Computed values

ScAlN2 (space group C2/m) | r2SCAN | calculated smallest direct gap 2.159 eV
C-type lutetium pyrosilicate | HSE06@PBE | calculated smallest direct gap 6.667 eV; vs experiment: optical gap 7.15 eV (10 K, exciton peak in synchrotron VUV luminescence excitation)
KYS2 (space group R-3m), +1.5% uniaxial strain along [11-20] | HSE06@PBE | calculated smallest direct gap 4.179 eV
tetragonal BaTiO3 (space group P4mm), on the lattice of PbTiO3 | B3PW91 | calculated smallest direct gap 4.222 eV; vs experiment: unstrained BaTiO3 (P4mm): smallest direct gap 3.05 eV (298 K, optical absorption)